r2SCAN+rVV10 gives orthorhombic perovskite PbSrO₃ a mass density of 7.77 g/cm3, a formation energy with respect to competing phases of -34 meV/atom and an energy of cohesion of 4.69 eV per atom. In experiments on PbSrO3 (Pnma), the density is 7.79 g/cm³ (orthorhombic distorted perovskite).
r2SCAN+rVV10 predicts that Hf₂Sr₃O₇ (Ccce, No. 68) has a magnetic moment of 0.00 μB per atom.
the study of doping limits (r2SCAN, against HSE06's band edges) gives BaSn3O4 (P-62c) an upper limit of the Fermi level under n-type doping, measured down from the CBM of 0.52 eV and a p-type pinning level E_pin − E_VBM of 0.22 eV.
DFT-r2SCAN gives TaHf₃N₂ (Cmcm, No. 63) an atomic volume of 14.8 Å3/atom.
DFT-PBEsol predicts that RuMoV₂ (Fm3̄m, No. 225) has a magnetic moment of 0.00 μB per atom.
DFT-r2SCAN predicts that the (1 1 1̄) facet of CrGa₁₅Si₁₆O₄₈ (Cm, No. 8) has a surface energy σ of 1.20 J/m2.
DFT-r2SCAN gives a neutral O vacancy in ε-Ag2V4O11 (C2/m) (O-rich) an E_form of 1.40 eV.
DFT-r2SCAN gives Sr6P3N (P21/c) an atomic volume of 29.3 Å3/atom.
r2SCAN, from the Fermi surface predicts that AlTa₃C (Cmcm, No. 63) has an average plasma frequency of 3.61 eV.
DFT-r2SCAN predicts that CrMg₂N₃ (Cmc2₁, No. 36) has an atomic volume of 11.7 Å3/atom.
DFT-PBEsol predicts that GaZr₃C₂ (P6₃/mmc, No. 194) has a mass density of 6.62 g/cm3, a formation energy with respect to competing phases of -6 meV/atom and a DOS at the Fermi level of 0.28 per eV per atom.
DFT-PBEsol gives Al₄SiO₈ (C2/m, No. 12) a calculated VBM–CBM gap of 4.58 eV. When Al4SiO8 (mullite, Pbam) is measured, the band gap is 7.7 eV (single crystal, electron energy loss).
r2SCAN+rVV10 gives the (0 0 1) facet of SrN₆ (P2₁/m, No. 11) an ionization potential (semilocal DFT) of 6.38 eV and a semi-local DFT electron affinity (EA) of 2.07 eV.
r2SCAN+rVV10 gives MnBaAsF (P4/nmm, No. 129) a ΔEf of -2.24 eV per atom.
DFT-r2SCAN predicts that BaPr2NiO5 (Immm) (remark: 4f moments left out) has a magnetic moment of 0.00 μB per atom.
DFT-r2SCAN gives CuKO (I4/mmm, No. 139) an atomic volume of 19.5 Å3/atom. Experimentally, it has a volume of 19.82 Å³/atom (diffraction).